Simulation summary

η-TiNi₃ by hybrid DFT (HSE06) -> rigidity modulus μ of the isotropic aggregate 108 GPa, polycrystalline Young's modulus E 277 GPa, isotropic Poisson ratio ν 0.283, elastic stiffness c11 372 GPa, elastic stiffness c12 142 GPa, elastic stiffness c13 126 GPa
orthorhombic SmScO₃ (space group Pnma) by r2SCANh -> rigidity modulus μ of the isotropic aggregate 91.9 GPa, polycrystalline Young's modulus E 236 GPa, isotropic Poisson ratio ν 0.283, elastic stiffness c11 321 GPa, elastic stiffness c12 124 GPa, elastic stiffness c13 134 GPa
CoP₃ skutterudite by OFR2 -> rigidity modulus μ of the isotropic aggregate 126 GPa, polycrystalline Young's modulus E 298 GPa, isotropic Poisson ratio ν 0.187, elastic stiffness c11 340 GPa, elastic stiffness c12 68.2 GPa, elastic stiffness c13 68.2 GPa
γ'-MoC by vdW-DF3-opt2 -> rigidity modulus μ of the isotropic aggregate 141 GPa, polycrystalline Young's modulus E 373 GPa, isotropic Poisson ratio ν 0.320, elastic stiffness c11 522 GPa, elastic stiffness c12 166 GPa, elastic stiffness c13 319 GPa [experimental value: MoC (phase not stated): Poisson's ratio = 0.2038 (298 K, sample density 7.60 g/cm3, not fully dense)]
fcc Ag by DFT (LDA) -> rigidity modulus μ of the isotropic aggregate 38.5 GPa, polycrystalline Young's modulus E 106 GPa, isotropic Poisson ratio ν 0.374, elastic stiffness c11 167 GPa, elastic stiffness c12 126 GPa, elastic stiffness c13 126 GPa [experimental value: shear modulus = 30 GPa (bulk), Young's modulus = 82.7 GPa (fcc), Poisson's ratio = 0.37 (polycrystal, 295 K), C11 = 120 GPa (fcc, single crystal, 298 K), C12 = 93.4 GPa (A1, single crystal, 298 K, adiabatic)]
cubic Sr(NO₃)₂ (space group Pa3̄) by PBE+D3 -> rigidity modulus μ of the isotropic aggregate 12.1 GPa, polycrystalline Young's modulus E 32.4 GPa, isotropic Poisson ratio ν 0.337, elastic stiffness c11 43.1 GPa, elastic stiffness c12 28.2 GPa, elastic stiffness c13 28.2 GPa [experimental value: shear modulus = 11.5 GPa (293 K, Hill average of single-crystal elastic constants), Young's modulus = 30.9 GPa (293 K, Hill average of single-crystal elastic constants), Poisson's ratio = 0.347 (293 K, Hill average of single-crystal elastic constants), C11 = 42.81 GPa (298 K), C12 = 29.21 GPa (cubic, single crystal, 293 K)]
cubic NaBrO₃ (space group P2₁3) by B3LYP -> rigidity modulus μ of the isotropic aggregate 16.5 GPa, polycrystalline Young's modulus E 41.0 GPa, isotropic Poisson ratio ν 0.244, elastic stiffness c11 49.3 GPa, elastic stiffness c12 15.4 GPa, elastic stiffness c13 15.4 GPa [experimental value: shear modulus = 16.68 GPa (cubic, single crystal, 298 K, Hill average of single-crystal constants, adiabatic, ultrasonic pulse), Poisson's ratio = 0.263 (cubic, single crystal, 300 K, Hill average of single-crystal constants, adiabatic, ultrasonic pulse), C11 = 54.78 GPa (single crystal), C12 = 17 GPa (single crystal, 298 K, ultrasonic)]
c-BN by RPBE -> rigidity modulus μ of the isotropic aggregate 371 GPa, polycrystalline Young's modulus E 828 GPa, isotropic Poisson ratio ν 0.115, elastic stiffness c11 758 GPa, elastic stiffness c12 159 GPa, elastic stiffness c13 159 GPa [experimental value: shear modulus = 405 GPa (cubic, polycrystal, 298 K), Young's modulus = 850 GPa (cubic, ceramic, 298 K), Poisson's ratio = 0.15 (cubic), C11 = 820 GPa, C12 = 190 GPa (cubic, 298 K)]
wurtzite-derived BeSiN₂ by BEEF-vdW -> rigidity modulus μ of the isotropic aggregate 178 GPa, polycrystalline Young's modulus E 419 GPa, isotropic Poisson ratio ν 0.181, elastic stiffness c11 491 GPa, elastic stiffness c12 116 GPa, elastic stiffness c13 69.7 GPa
hexagonal CsTi₃Bi₅ (space group P6/mmm) by LAK -> rigidity modulus μ of the isotropic aggregate 13.3 GPa, polycrystalline Young's modulus E 33.7 GPa, isotropic Poisson ratio ν 0.268, elastic stiffness c11 74.0 GPa, elastic stiffness c12 29.2 GPa, elastic stiffness c13 11.6 GPa
cubic Sc₂O₃ (space group Ia3̄) by HSEsol -> rigidity modulus μ of the isotropic aggregate 91.7 GPa, polycrystalline Young's modulus E 237 GPa, isotropic Poisson ratio ν 0.295, elastic stiffness c11 303 GPa, elastic stiffness c12 138 GPa, elastic stiffness c13 138 GPa [experimental value: shear modulus = 90.52 GPa (sonic resonance), Young's modulus = 241.24 GPa (ceramic, transparent, low porosity), Poisson's ratio = 0.288 (polycrystal, 99.8% dense, ultrasonic pulse-echo)]
cubic RbCaF₃ by MS2 -> rigidity modulus μ of the isotropic aggregate 28.5 GPa, polycrystalline Young's modulus E 72.3 GPa, isotropic Poisson ratio ν 0.270, elastic stiffness c11 115 GPa, elastic stiffness c12 21.0 GPa, elastic stiffness c13 21.0 GPa [experimental value: shear modulus = 27.28 GPa (perovskite, 298 K, Hill average of measured single-crystal constants, ultrasonic pulse), Poisson's ratio = 0.27 (perovskite, 298 K, Hill average of measured single-crystal constants, ultrasonic pulse)]
perovskite EuMnO₃ by RPBE -> rigidity modulus μ of the isotropic aggregate 65.8 GPa, polycrystalline Young's modulus E 172 GPa, isotropic Poisson ratio ν 0.306, elastic stiffness c11 206 GPa, elastic stiffness c12 108 GPa, elastic stiffness c13 96.3 GPa
LaRu4Sb12 (space group Im-3) by vdW-DF-cx -> rigidity modulus μ of the isotropic aggregate 52.4 GPa, polycrystalline Young's modulus E 135 GPa, isotropic Poisson ratio ν 0.286, elastic stiffness c11 208 GPa, elastic stiffness c12 53.2 GPa, elastic stiffness c13 53.2 GPa [experimental value: C11 = 167.6 GPa (single crystal, 77 K, ultrasound)]
orthorhombic CaGeO₃ perovskite by hybrid DFT (HSE06) -> rigidity modulus μ of the isotropic aggregate 117 GPa, polycrystalline Young's modulus E 294 GPa, isotropic Poisson ratio ν 0.256, elastic stiffness c11 344 GPa, elastic stiffness c12 130 GPa, elastic stiffness c13 113 GPa [experimental value: shear modulus = 109 GPa (perovskite, isotropic aggregate value)]
hexagonal WB₄ (space group P6₃/mmc) by BEEF-vdW -> rigidity modulus μ of the isotropic aggregate 210 GPa, polycrystalline Young's modulus E 509 GPa, isotropic Poisson ratio ν 0.211, elastic stiffness c11 556 GPa, elastic stiffness c12 117 GPa, elastic stiffness c13 100 GPa